1. rhombohedral CdPb₂As₂ (space group R3̄m, no. 166): rVV10 density of states within about 0.2 eV of the Fermi level 0.309 states/eV per atom
2. rhombohedral CdY₄Zn₂Al (space group R3̄m, no. 166): PET-OMAD-S (machine-learned potential) elastic constant C44 24.76 GPa, Poisson's ratio (Hill average) 0.288, longitudinal speed of sound in a polycrystal 4.156 km/s, transverse speed of sound in a polycrystal 2.268 km/s, elastic Debye temperature 264.8 K
3. orthorhombic ZnGeAs₂ (space group Pna2₁, no. 33): GGA-PBEsol volume 22.3 Å³/atom; vs measured: ZnGeAs2 (I-42d): volume = 22.40 Å³/atom (diffraction)
4. orthorhombic Cs₂SeF₂BrCl₃ (space group Fmm2, no. 42): r2SCAN+D3(BJ)-ATM mean electron effective mass 0.77 m_e
5. orthorhombic SrLaAgSeTe₂ (space group Cmcm, no. 63): HSE (remark: without LO-TO splitting) highest zone-center phonon frequency 151 cm-1
6. tetragonal LiAg₃I₄ (space group I4̄2m, no. 121), ε_biax = +2% in the (001) plane: GFN1-xTB (tight binding) volume 34.8 Å³/atom
7. tetragonal VCuAu₂ (space group I4̄m2, no. 119): GGA-PBEsol (remark: not the ground state) volume 14.9 Å³/atom
8. LuSbS4 (space group C2/c): GGA-PBEsol (remark: doubtful: it relaxed to a cell whose proportions differ from the given one's by over 8%) formation energy -0.82 eV/atom
9. rhombohedral CaPS₃ (space group R3̄, no. 148): rVV10 bulk modulus 27 GPa
10. half-Heusler HfPtGe, +1.2% [001] uniaxial strain: r²SCAN energy relative to the unstrained cell 1.111 meV/atom, uniaxial stress, positive in tension 1.535 GPa
11. rhombohedral AgNO₃ (space group R3̄c, no. 167), [0001]–[112̄0] shear strain: +1.5%: GGA-PBEsol mean electronic relative permittivity 4.078, long-wavelength refractive index (mean over directions) 2.019; vs measured: unstrained AgNO3 (Pbca): refractive index = 1.744 (293 K)
12. orthorhombic Hf₃WN₄ (space group Cmmm, no. 65): GGA-PBEsol formation energy -1.43 eV/atom